First-principles data

1. RuFeRhGa (F-43m), (110) surface, 8.4 Å film: HSE06 (remark: doubtful: it includes the strain energy of another functional's geometry) γ_surf 2.3 J/m2
2. Rb₂SnTe₄Zn₂ (#12): PET-MAD-S 1.6 (machine-learned potential) (remark: without LO-TO splitting) highest-frequency Γ mode without LO–TO splitting 193 cm^-1
3. AlCu₂InO₄ (#51), Mg replacing Cu (site 1 of 2), site fraction 1/8: mBEEF calculated widest gap in the density of states around EF 0.935 eV, calculated electronic gap between occupied and empty levels 0.000 eV
4. L12 FeNi₃ (#221): PBEsol cell parameter a 3.488 Å, crystallographic density Dx 9.074 g/cm3, mean nearest-neighbour (NN) spacing 2.466 Å, min. internuclear distance 2.466 Å [lab value: a = 3.545 Å (295 K)]
5. Sr4In2Ga (R-3m), (10-11) surface, 9.5 Å film: PBEsol density of states N(E) averaged over approximately EF ± 0.2 eV 1.180 states/eV per atom
6. HfMoPdTi (#99): PBEsol calculated electronic band gap 0.0 eV
7. PdPt₅Zn₂ (#55), neutral Pt-site vacancy (site 2 of 3), 32-atom cell, chemical potentials of the pure elements: PBEsol defect formation energy 1.6 eV
8. Mn₂Pd₅Sb (#55): r2SCAN density of states N(E) averaged over approximately EF ± 0.4 eV 0.365 states/eV per atom, largest atomic spin magnetic moment 4.220 μ_B
9. AgW(100) surface (#67), film thickness 9.4 Å: r2SCAN γ_surf 2.0 J/m2
10. AsFrH (#12): PBEsol modulus of rigidity (Hill average) 6.13 GPa, Young's modulus E in the Hill approximation 15.54 GPa, Voigt-Reuss-Hill Poisson ratio ν_VRH 0.269, vL (polycrystal) 1.831 km/s, aggregate shear-wave velocity VS 1.030 km/s
11. S₂Sc₃(0001) surface (#167), film thickness 8.8 Å: PBEsol density of states N(E) averaged over approximately EF ± 0.2 eV 1.160 states/eV per atom
12. Ti5CrN6 (C2/m): PBEsol (remark: not the ground state) B0 288 GPa
13. Hf₂Si₂Ta, thin (100)-oriented layer, ~14 Å thick, indexed on the ordered crystal's axes, outermost Hf replaced by Nb: rev-vdW-DF2 work function Φ 4.5 eV
14. Heusler Co₂GaMn, neutral Mn-site vacancy, 32-atom cell, chemical potentials of the pure elements: PBEsol defect formation energy 2.5 eV
15. Al₂Au₄CuMg (#166), neutral Mg-site vacancy, calculated in a cell of 32 atoms: r2SCAN density of states N(E) averaged over approximately EF ± 0.4 eV 0.281 states/eV per atom
16. IrPtRh₂ (#166): PET-OMat-S (machine-learned potential) modulus of rigidity (Hill average) 128.7 GPa, Young's modulus E in the Hill approximation 331.8 GPa, second-order elastic constant C11 464.9 GPa, second-order elastic constant C12 179.3 GPa, second-order elastic constant C13 151.4 GPa, second-order elastic constant C33 466.8 GPa